| Crystal | Symmetry | Method | Remark | Result | experiment |
|---|---|---|---|---|---|
| cesium calcium iodide (Cs<sub>2</sub>CaI<sub>4</sub>) | I4/mmm | DFT (PBEsol) | - | volume 49 Å³ per atom | - |
| CdS (cadmium sulfide) | P6<sub>3</sub>mc | DFT (PBEsol) | without LO-TO splitting | highest zone-center phonon 296 cm⁻¹ | CdS (F-43m): highest zone-centre phonon = 246 cm⁻¹ (film, 4.1 nm, 100 K, in situ resonant Raman) |
| zirconium carbide (Zr<sub>3</sub>C) | C2/m | HSE06 hybrid DFT | - | calculated band gap 0.0 eV | - |
| AlSiS<sub>3</sub> | P-31m | DFT (PBEsol) | - | elastic Debye temperature 507.2 K | - |